DFT results

DFT-PBEsol run on monoclinic YScSi₂O₇ [C2] finished: calculated minimum direct band gap = 4.950 eV
AM05 run on rhombohedral TiBiSc₂O₆ [R32] finished: highest spin moment of any atom = 0.005 Bohr magnetons
HSEsol run on GaB3N2As2 [Pmm2], at 4 GPa finished: calculated Eg = 0.72 eV
r2SCAN+D3(BJ) run on orthorhombic CsSrBr₃ [Pnma], +3% biaxial strain parallel to (001) (remark: doubtful: it includes the strain energy of another functional's geometry) finished: energy difference ΔE with respect to the unstrained lattice = 9.807 meV atom⁻¹
PBE+D3(BJ) run on Sn2VSe3Te3 [P3m1] finished: volume = 25.6 Å³ per atom
AM05 run on monoclinic Li₃Ni₂SbO₆ [C2/m], in the Li₃Zn₂SbO₆ lattice finished: highest spin moment of any atom = 1.520 Bohr magnetons; vs measured: unstrained Li3Ni2SbO6 (C2/m): ordered moment = 1.62 μB (for Ni, low-temperature neutron powder diffraction)
PET-OMat-S+D3(BJ) (machine-learned potential) run on K2Na3Ag3Se4 [Cm], -1% biaxial strain in the (001) plane finished: energy difference ΔE with respect to the unstrained lattice = 0.880 meV atom⁻¹, average of the two in-plane principal stresses (tension taken as positive) = -0.524 GPa
PBE+U run on triclinic Mn₃CuP₂O₉ [P1̄] finished: highest spin moment of any atom = 4.610 Bohr magnetons